DFT results

Task: estimate the DFT-PBEsol result for MgCd2S2Se in P3m1 (-2.4% biaxial strain in the (11-20) plane).
Answer: theoretical smallest valence-to-conduction band gap at the same k-point 0.995 eV

Task: estimate the PBE0@PBE result for Cd₂SeTe in No. 156 (ε_biax = +1.5% in the (0001) plane).
Answer: theoretical smallest valence-to-conduction band gap at the same k-point 1.547 eV

Q: What does LAK give for AlBNAs in No. 156?
A: The theoretical smallest valence-to-conduction band gap at the same k-point is 1.021 eV.

Q: What does DFT-HSE06 give for a sheet of WMoS₄ (-0.75% in-plane uniaxial strain perpendicular to the shortest lattice vector)?
A: The theoretical smallest valence-to-conduction band gap at the same k-point is 2.243 eV.

Task: estimate the GW (G0W0 from PBEsol) result for SnGeSe₂ in No. 26 (ε_biax = +1.5% in the (001) plane).
Answer: theoretical smallest valence-to-conduction band gap at the same k-point 1.182 eV

Q: What does GW (G0W0 from PBE) give for ZrO2 in P42/nmc (at 7.5 GPa)?
A: The theoretical smallest valence-to-conduction band gap at the same k-point is 5.719 eV.
Experiment gives ZrO2 (tetragonal, P42/nmc) a smallest direct gap of 5.87 eV (film, nanostructure, 5 nm layers in Al2O3 nanolaminate, Al2O3 absorption subtracted, optical transmission and reflection).

Task: estimate the DFT-PBEsol result for a sheet of MoSeTe (isotropic in-plane strain of -0.75%) (remark: doubtful: the gap is so narrow that the bands may be crossed or inverted).
Answer: theoretical smallest valence-to-conduction band gap at the same k-point 0.314 eV

Task: estimate the DFT-r2SCAN result for a sheet of ZrS2 (on the lattice of ZrSe2).
Answer: theoretical smallest valence-to-conduction band gap at the same k-point 2.064 eV

Task: estimate the DFT-r2SCAN result for NaNbSe2 in P63/mmc (+1.2% biaxial strain in the (0001) plane).
Answer: theoretical smallest valence-to-conduction band gap at the same k-point 1.271 eV

Q: What does DFT-HSE06 give for Al2PSb in R3m (at 4 GPa)?
A: The theoretical smallest valence-to-conduction band gap at the same k-point is 1.199 eV.

Q: What does rev-vdW-DF2 give for MoSTe in No. 160 (biaxially strained by -2.4% in the (0001) plane, cell otherwise fixed)?
A: The theoretical smallest valence-to-conduction band gap at the same k-point is 1.135 eV.

Q: What does DFT-PBEsol give for B₃P₂Sb in No. 44?
A: The theoretical smallest valence-to-conduction band gap at the same k-point is 0.734 eV.

Q: What does DFT-HSE06 give for In₄Ga₂P₃As₃ in No. 8 (ε_biax = +3% in the (001) plane) (remark: doubtful: the step to a band edge, which was taken from another method's bands, may not hold here)?
A: The theoretical smallest valence-to-conduction band gap at the same k-point is 0.687 eV.

Task: estimate the HSEsol result for Sr2ZrSnO6 in Amm2.
Answer: theoretical smallest valence-to-conduction band gap at the same k-point 4.686 eV

Q: What does r2SCANh give for 51R-SiC in R3m (+0.75% uniaxial strain along [0001])?
A: The theoretical smallest valence-to-conduction band gap at the same k-point is 4.135 eV.
Experimentally, unstrained SiC (cubic, F-43m) has a smallest direct gap of 6.0 eV (300 K).

Task: estimate the MS2 result for zirconium diselenide in No. 164.
Answer: theoretical smallest valence-to-conduction band gap at the same k-point 1.171 eV
Experiment gives it a smallest direct gap of 1.61 eV.

Q: What does GW (G0W0 from PBE) give for Zn₂STe in No. 115 (ε_biax = -2.25% in the (110) plane)?
A: The theoretical smallest valence-to-conduction band gap at the same k-point is 1.579 eV.

Task: estimate the GW (G0W0 from LDA) result for rock salt calcium sulphide in No. 225 (under an applied pressure of 1 GPa).
Answer: theoretical smallest valence-to-conduction band gap at the same k-point 5.044 eV
Experimentally, CaS (NaCl type, Fm-3m) at ambient pressure has a smallest direct gap of 5.34 eV (single crystal, 2 K, direct gap at X point).

Q: What does DFT (LDA) give for SrCaSb₄O₁₂ in No. 162?
A: The theoretical smallest valence-to-conduction band gap at the same k-point is 2.935 eV.

Q: What does DFT (LDA) give for SrAl2ZrO6 in P4/mmm?
A: The theoretical smallest valence-to-conduction band gap at the same k-point is 2.350 eV.

Q: What does DFT (LDA) give for 2H-tungsten diselenide (biaxially strained by -2.25% in the (0001) plane, cell otherwise fixed)?
A: The theoretical smallest valence-to-conduction band gap at the same k-point is 1.633 eV.
As measured, unstrained WSe2 (P63/mmc) has a smallest direct gap of 1.62 eV (300 K, piezoreflectance).

Task: estimate the PBE0 result for In2Al3As4Sb in R3m.
Answer: theoretical smallest valence-to-conduction band gap at the same k-point 1.841 eV

Q: What does rev-vdW-DF2 give for GeSiC₂ in No. 187?
A: The theoretical smallest valence-to-conduction band gap at the same k-point is 1.579 eV.

Q: What does DFT-HSE06 give for a sheet of HfSSe (uniaxial strain ε_xx = +1.6%, x ∥ shortest lattice vector)?
A: The theoretical smallest valence-to-conduction band gap at the same k-point is 1.637 eV.

Q: What does PBE+D3(BJ) give for Sn₃S₅Se in No. 156 (ε_biax = -0.75% in the (0001) plane)?
A: The theoretical smallest valence-to-conduction band gap at the same k-point is 1.232 eV.

Task: estimate the PW91 result for SrCaTi₂O₆ in No. 63 (biaxially strained by +2% in the (001) plane, cell otherwise fixed).
Answer: theoretical smallest valence-to-conduction band gap at the same k-point 1.988 eV

Task: estimate the DFT (LDA) result for a sheet of PtSSe.
Answer: theoretical smallest valence-to-conduction band gap at the same k-point 1.612 eV

Task: estimate the DFT-r2SCAN result for a sheet of PbBi₂Te₄.
Answer: theoretical smallest valence-to-conduction band gap at the same k-point 1.472 eV

Q: What does optB88-vdW give for Ti₂Pt₂SiGe in No. 115 (ε_biax = +0.8% in the (001) plane)?
A: The theoretical smallest valence-to-conduction band gap at the same k-point is 0.944 eV.

Task: estimate the HSE06@PBE result for NaAgGeS₃ in No. 4.
Answer: theoretical smallest valence-to-conduction band gap at the same k-point 2.601 eV

Task: estimate the DFT-PBEsol result for InGa2N3 in Cm (-1% biaxial strain in the (001) plane).
Answer: theoretical smallest valence-to-conduction band gap at the same k-point 0.740 eV

Q: What does DFT-HSE06 give for BiSbSe₂Te in No. 160?
A: The theoretical smallest valence-to-conduction band gap at the same k-point is 0.462 eV.
Experimentally, BiSbSe2Te (tetradymite solid solution, R-3m) has a band gap of 0.3 eV (77 K, scanning tunneling spectroscopy).